Simulation summary

WSiO5 (P4/n) was studied in r²SCAN+rVV10, where its decomposition energy ΔEd (compound minus competing phases) equals 15 meV per atom.
Within DD-r²SCANH with spin-orbit coupling, rhombohedral trilead bis(orthophosphate) is found to have a calculated electronic band gap of 5.00 eV.
YRh5 (P6/mmm) was studied in r²SCAN+rVV10, where its ρ equals 10.15 g cm⁻³, its decomposition energy ΔEd (compound minus competing phases) equals 92 meV per atom, its E_coh equals 5.87 eV per atom and its total density of states (TDOS) at EF equals 1.15 per eV per atom.
CoCl2 (P-3m1) was studied in r²SCAN+rVV10, where its enthalpy of formation equals -1.07 eV per atom. Experiment gives CoCl2 (R-3m) a formation enthalpy of -77.8 kcal/mol, or -1.12 eV/atom (298 K).
Hf2Be2I (P-6m2) was studied in PBE, where its ρ equals 9.46 g cm⁻³, its decomposition energy ΔEd (compound minus competing phases) equals 116 meV per atom, its E_coh equals 4.55 eV per atom and its total density of states (TDOS) at EF equals 0.56 per eV per atom.
Within r2SCAN, RaBaMgH6 (P3m1) is found to have a net magnetic moment μ of 0.00 μB per atom.
Within r2SCAN, La2ON(10-17) surface (R-3m) is found to have a surface energy of 0.94 J/m^2.
LiCa (Pm-3m) was studied in PBEsol, where its enthalpy of formation equals 0.01 eV per atom.
LaNiAl(20-21) surface (P-62m) (ISPIN = 1) was studied in r2SCAN, where its surface energy equals 1.13 J/m^2.
Within r²SCAN+rVV10, rocksalt yttrium(III) phosphide (Fm-3m) is found to have a ρ of 4.38 g cm⁻³, an E_coh of 5.83 eV per atom and a total density of states (TDOS) at EF of 0.08 per eV per atom. Experiment gives it a density of 4.32 g/cm³ (X-ray) and a cohesive energy of 1051 kJ/mol (heats of formation).
The (001) surface of InTiSBr5 (P2/m) was studied in the study of adsorption in HSE06 (starting from r²SCAN+rVV10's structures), where its hydrogen adsorption energy calculated with the HSE06 hybrid functional equals -0.10 eV.
cubic scandium(III) hydride was studied in r²SCAN+rVV10, where its atomic volume equals 6.6 Å3/atom.
Within r2SCAN, CaNdNi2 (R3m) (remark: 4f moments left out; the magnetic order is undecided) is found to have a maximum local magnetic moment of 0.37 μB, a magnetization of 0.01 T, a modulus of the electron spin polarization P(EF) of 11 % and an energetic preference for ferromagnetism over the lowest-lying alternative ordering of -2 meV per magnetic atom.
Within r2SCAN, the (111) surface plane of zirconium diphosphide (ZrP2) (Pnma) is found to have a vacuum work function of 4.27 eV.
Within r²SCAN+rVV10, thallium magnesium trichloride (TlMgCl3) (R-3) is found to have an enthalpy of formation of -1.79 eV per atom.
Within r2SCAN, the (211) surface of BaLaNi2C4 (Amm2) (no spin) is found to have a surface energy of 0.98 J/m^2.
Rb4LiSiO4(110) surface (I-4) was studied in PBE, where its vacuum work function equals 1.89 eV.
Within r2SCAN, beryllium aluminium oxide (BeAl2O4) (Pnma) is found to have a ρ of 3.71 g cm⁻³, a decomposition energy ΔEd (compound minus competing phases) of -16 meV per atom and an E_coh of 6.42 eV per atom. In the lab, it shows a density of 3.69 g/cm³ (olivine, single crystal).
CsRb3Zn2O3(O2) (Cm) was studied in r2SCAN, where its net magnetic moment μ equals 0.00 μB per atom.
Within r2SCAN, Th2UAl4 (Immm) is found to have a net magnetic moment μ of 0.17 μB per atom.
BaRh2B2 (Fddd) was studied in PBEsol, where its net magnetic moment μ equals 0.00 μB per atom.
Within r2SCAN, MgTl (R-3m) (ISPIN = 1) is found to have an enthalpy of formation of 0.01 eV per atom. In experiments on MgTl (Pm-3m), the formation enthalpy is -12 kcal/mol, or -0.26 eV/atom (298 K).
the Ag/Si(110) interface with an interlayer of 2 atomic layers of AlP was studied in LDA, where its electron Schottky barrier equals 0.950 eV, its interfacial separation energy equals 2.12 J/m^2 and its Fermi-level pinning slope S equals 0.064.
Within HSE06, tetragonal germanium(IV) oxide is found to have a calculated minimum direct band gap of 3.81 eV and a calculated Eg^SOC of 3.82 eV. In experiments on it, the band gap is 4.68 eV (rutile, 10 K, optical absorption).